Calculations on trigonal Hf<sub>3</sub>S<sub>3</sub>Se<sub>2</sub>Te (P3m1, no. 156) with HSE (remark: doubtful: it includes the strain energy of another functional's geometry) yield a formation energy of -1.53 eV/atom. Calculations on monoclinic ScGa<sub>2</sub>AlN<sub>4</sub> (P2/m, no. 10) (on the lattice of ScIn2AlN4) with AM05 yield a calculated smallest direct gap of 1.006 eV. Calculations on SO2Cl2 (Fdd2) (at 6 GPa) with optB88-vdW yield a calculated smallest direct gap of 3.590 eV. Calculations on hexagonal NbIrCo (P6<sub>3</sub>/mmc, no. 194) (at 12 GPa) with HSE yield a lowest optical phonon at the zone centre (negative if imaginary) of 134.0 cm⁻¹. With GGA-PBEsol, we obtain for orthorhombic MoNi<sub>2</sub> (Cmcm, no. 63) (on the lattice of MoRh2) (remark: without LO-TO splitting) a highest zone-center phonon of 201 cm-1. With DD-RSH-CAM, we obtain for rhombohedral LiNbSeO<sub>6</sub> (R3, no. 146) (on the lattice of LiNbTeO6) a calculated smallest direct gap of 3.665 eV. With WC, we obtain for tetragonal BaAg<sub>3</sub>Ge (I4mm, no. 107) (remark: without LO-TO splitting) a highest zone-center phonon of 205 cm-1. Calculations on Ta2WTi2 (I4mm) with r2SCAN+SOC yield a formation energy of 0.07 eV/atom. Experiment gives unstrained Co2FeSi (L2_1 full Heusler, Fm-3m) an ordered moment of 2.6 μB (for Fe, 300 K, XMCD at L2). With r2SCAN+SOC, we obtain for cubic Co<sub>2</sub>FeSi (Fm-3m, no. 225) (+1.5% biaxial strain in the (001) plane) a density of states within about 0.2 eV of the Fermi level of 0.194 states/eV per atom, a largest spin moment on one atom of 3.102 μB and a largest orbital moment on one atom, in size of 0.038 μB. With optB86b-vdW, we obtain for Mg3HgS3Te (Pmm2) (remark: doubtful: it includes the strain energy of another functional's geometry) a formation energy of -1.09 eV/atom. Calculations on rhombohedral Pd<sub>3</sub>SnSe<sub>5</sub> (R3, no. 146) with GGA-PBEsol yield a lowest optical phonon at the zone centre (negative if imaginary) of 83.14 cm⁻¹. With PBEsol+D3(BJ), we obtain for rhombohedral boron monoselenide (R-3m, no. 166) (at 1.5 GPa) a volume of 15.1 Å³/atom. Calculations on AgAlTe2 (P42/m) with vdW-DF3-opt1 yield a bulk modulus of 13 GPa. With r²SCAN, we obtain for trigonal Cu<sub>3</sub>Ir<sub>4</sub>Pb<sub>2</sub> (P-3m1, no. 164) a volume of 15.5 Å³/atom. Calculations on tetragonal AuGaTe<sub>2</sub> (I-42d, no. 122) with GGA-PBEsol yield a volume of 29.5 Å³/atom. Calculations on orthorhombic Ba<sub>2</sub>BiInS<sub>5</sub> (Cmc2<sub>1</sub>, no. 36) with GGA-PBEsol yield a formation energy of -1.32 eV/atom. Calculations on tetragonal Nb<sub>3</sub>Ni<sub>2</sub> (I4/mmm, no. 139) with r2SCAN+rVV10 yield a formation energy of -0.10 eV/atom. Calculations on trigonal SrLaAg<sub>2</sub>Sn<sub>2</sub> (P-3m1, no. 164) with r2SCAN+SOC yield a formation energy of -0.63 eV/atom. With HISS, we obtain for Al5P3Sb2 (R3m) a calculated smallest direct gap of 1.686 eV. Calculations on V4WAl (P4/mmm) with GGA-PBEsol yield a volume of 13.7 Å³/atom. As measured, unstrained CdTe (F-43m) has a volume of 34.01 Å³/atom (diffraction). Calculations on cadmium(II) telluride (+0.5% uniaxial strain along [111]) with rMS-RPBEl yield a volume of 35.9 Å³/atom. With MACE-MPA-0 (machine-learned potential), we obtain for In2Al4P3Sb3 (P3m1) (-3% biaxial strain in the (11-20) plane) a volume of 25.8 Å³/atom. With SCAN+rVV10, we obtain for rhombohedral Zn<sub>2</sub>BiSbO<sub>6</sub> (R-3, no. 148) a hole mass (harmonic mean over directions) of 1.214 m_e. Calculations on LaPt2PdSi2 (P-3m1) with MACE-MPA-0 (machine-learned potential) yield a shear modulus (Hill average) of 38.71 GPa, a Young's modulus (Hill average) of 105.7 GPa, an elastic constant C11 of 222.6 GPa, an elastic constant C12 of 132.2 GPa, an elastic constant C13 of 87.25 GPa and an elastic constant C33 of 157.7 GPa. Calculations on Sn2AsI (R-3m) with HSE yield a density of states within about 0.2 eV of the Fermi level of 0.070 states/eV per atom. In experiments on unstrained TaPd2 (Immm), the volume is 15.36 Å³/atom (diffraction). With r²SCAN, we obtain for TaPd2 (Cmcm) (+1.6% biaxial strain in the (001) plane) a volume of 16.1 Å³/atom. Calculations on tetragonal magnesium germanium diphosphide (P-4m2, no. 115) (-0.5% uniaxial strain along [100]) with r²SCAN yield a lowest optical phonon at the zone centre (negative if imaginary) of 106.0 cm⁻¹. Calculations on cubic IrRu<sub>7</sub> (Fm-3m, no. 225) (on the lattice of IrPt7) with r²SCAN yield a mean distance to the nearest neighbour of 2.778 Å and a mean distance from the Ru site to its 12 nearest neighbours of 2.778 Å. With PET-OMAD-S (machine-learned potential), we obtain for rhombohedral ordered SnS<sub>0.25</sub>Se<sub>0.75</sub> (R-3m, no. 166) (-3.6% uniaxial strain along [1-100], other dimensions held) a lowest optical phonon at the zone centre (negative if imaginary) of 46.07 cm⁻¹. Experiment gives CuAl2 (I4/mcm) a volume of 14.96 Å³/atom (diffraction). With EAM (force field), we obtain for monoclinic copper dialuminide (P2<sub>1</sub>/m, no. 11) a volume of 15.2 Å³/atom. Calculations on orthorhombic Rb<sub>2</sub>PdF<sub>3</sub>Cl (Amm2, no. 38) with HSE yield a calculated band gap of 3.72 eV. With BLYP, we obtain for tetragonal AuCu<sub>5</sub> (P4/mmm, no. 123) a density of states within about 0.2 eV of the Fermi level of 0.271 states/eV per atom.